Compound & Space group & System & Functional & Volume [Å³ per atom] & measured \\
\hline
scandium bismuth aluminum oxide ScBiAl2O6 & R3, #146 & uniaxially strained by -0.8% along [1-100] & GGA-PBE & 10.7 & - \\
hafnium tantalum niobium carbide Hf3TaNb2C6 & P-3m1, #164 & -2.4% equibiaxial strain in (11-20) & PET-MAD-S 1.6 (machine-learned potential) & 11.4 & - \\
α-thallium & - & - & SevenNet-0 (machine-learned potential) & 31.4 & volume = 28.57 Å³/atom (297 K, diffraction) \\
In3AlP2As2 & R3m, #160 & uniaxially strained by +0.75% along [1-100] & PET-MAD-S 1.6 (machine-learned potential) & 25.7 & - \\
Pb2Ge5Si5 & P3m1 & - & GGA-PBE & 25.1 & - \\
Ir2B3C & Pmn21, #31 & - & GGA-PBE & 10.2 & - \\
magnesium iron germanide MgFe6Ge6 & P6/mmm, #191 & - & GGA-PBE & 13.6 & volume = 13.76 Å³/atom (diffraction) \\
magnesium zinc oxide MgZn2O3 & P-3m1, #164 & - & PBE+D3(BJ) & 9.7 & - \\